Q: What does hybrid DFT (HSE06) give for rhombohedral ScAuS₂ (No. 166)?
A: The theoretical minimum direct energy gap is 3.12 eV, the crystal density is 5.53 g/cm^3 and the formation energy with respect to competing phases is 15 meV per atom.

Q: What does hybrid DFT (HSE06) give for gadolinium aluminum garnet (Al₅Gd₃O₁₂)?
A: The theoretical minimum direct energy gap is 5.99 eV.
Experimentally, it has an optical gap of 5.87 eV (garnet, UV/vis absorption).

Q: What does DFT-PBEsol give for hexagonal delafossite ScCuO₂?
A: The theoretical minimum direct energy gap is 2.33 eV.
Experimentally, ScCuO2 (3-layer polytype, R-3m) has an optical gap of 3.88 eV (powder, UV-vis absorption spectra).

Task: estimate the hybrid DFT (HSE06) result for cubic GaSc₃O₆ (No. 206).
Answer: theoretical minimum direct energy gap 4.43 eV